How well do first-principles methods describe CuC2O4·3H2O (Pcca)?

Volume: calculated: r²SCAN+U+rVV10 9.52 Å³/atom; r²SCAN+rVV10 9.64 Å³/atom | measured: 10.57 Å³/atom (294 K, diffraction)